* Rb₂MgI₄ (I4/mmm): BLYP elastic constant C13 7.33 GPa, elastic constant C33 18.88 GPa, elastic constant C44 3.44 GPa, Poisson's ratio (Hill average) 0.303, longitudinal speed of sound in a polycrystal 2.128 km/s, transverse speed of sound in a polycrystal 1.131 km/s
* BaAgSb (P6̄m2): GGA-PBEsol elastic constant C13 18.56 GPa, elastic constant C33 66.29 GPa, elastic constant C44 21.00 GPa, Poisson's ratio (Hill average) 0.255, longitudinal speed of sound in a polycrystal 3.517 km/s, transverse speed of sound in a polycrystal 2.017 km/s
* HfZrCu2 (P4mm): HSE elastic constant C13 99.02 GPa, elastic constant C33 180.1 GPa, elastic constant C44 65.20 GPa, Poisson's ratio (Hill average) 0.296, longitudinal speed of sound in a polycrystal 4.555 km/s, transverse speed of sound in a polycrystal 2.452 km/s
* SrZrCu₂ (P4/mmm): GGA-PBEsol elastic constant C13 36.58 GPa, elastic constant C33 132.0 GPa, elastic constant C44 25.29 GPa, Drude plasma energy (mean over directions) 3.955 eV, Drude plasma energy (in the basal plane) 4.464 eV, Drude plasma energy (along c) 2.662 eV
* BaSrPtSi (R3m): GGA-PBEsol elastic constant C13 5.88 GPa, elastic constant C33 27.83 GPa, elastic constant C44 2.34 GPa, Drude plasma energy (mean over directions) 2.491 eV, Drude plasma energy (in the basal plane) 2.979 eV, resistivity times mean free path, ρλ (mean over directions) 36.44 10⁻¹⁶ Ω m²
* LiLaSTe (P3m1): HISS elastic constant C13 22.96 GPa, elastic constant C33 46.18 GPa, elastic constant C44 11.97 GPa, Poisson's ratio (Hill average) 0.303, longitudinal speed of sound in a polycrystal 3.741 km/s, transverse speed of sound in a polycrystal 1.988 km/s
* BaIrGa2 (R-3m): GGA-PBEsol elastic constant C13 36.14 GPa, elastic constant C33 96.81 GPa, elastic constant C44 24.52 GPa, Drude plasma energy (mean over directions) 5.116 eV, Drude plasma energy (in the basal plane) 5.965 eV, Drude plasma energy (along c) 2.715 eV
* Sr₂FeO₂Cl₂ (I4/mmm): GGA-PBEsol elastic constant C13 32.94 GPa, elastic constant C33 67.71 GPa, elastic constant C44 28.07 GPa, largest spin moment on one atom 2.816 μB, Poisson's ratio (Hill average) 0.262, longitudinal speed of sound in a polycrystal 4.947 km/s
* silver indium ditelluride (R3m): vdW-DF-cx elastic constant C13 28.52 GPa, elastic constant C33 58.50 GPa, elastic constant C44 9.10 GPa, Poisson's ratio (Hill average) 0.414, longitudinal speed of sound in a polycrystal 3.027 km/s, transverse speed of sound in a polycrystal 1.160 km/s; vs experiment: AgInTe2 (I-42d): longitudinal speed of sound 3.12 km/s (at room temperature, by ultrasonic pulse-echo, on a polycrystal), transverse speed of sound 1.504 km/s (polycrystal, 295 K, ultrasonic pulse-echo)
* Pb2CdS3 (P-3m1): GGA-PBEsol elastic constant C13 52.86 GPa, elastic constant C33 94.88 GPa, elastic constant C44 33.91 GPa, Poisson's ratio (Hill average) 0.326, longitudinal speed of sound in a polycrystal 3.749 km/s, transverse speed of sound in a polycrystal 1.904 km/s
* MoPt₂Ag (P4/mmm): GGA-PBEsol elastic constant C13 170.7 GPa, elastic constant C33 304.2 GPa, elastic constant C44 97.42 GPa, Poisson's ratio (Hill average) 0.312, longitudinal speed of sound in a polycrystal 4.674 km/s, transverse speed of sound in a polycrystal 2.442 km/s
* AuAlSnS₄ (I4̄): GGA-PBEsol elastic constant C13 32.60 GPa, elastic constant C33 56.87 GPa, elastic constant C44 16.96 GPa, Poisson's ratio (Hill average) 0.323, longitudinal speed of sound in a polycrystal 3.409 km/s, transverse speed of sound in a polycrystal 1.744 km/s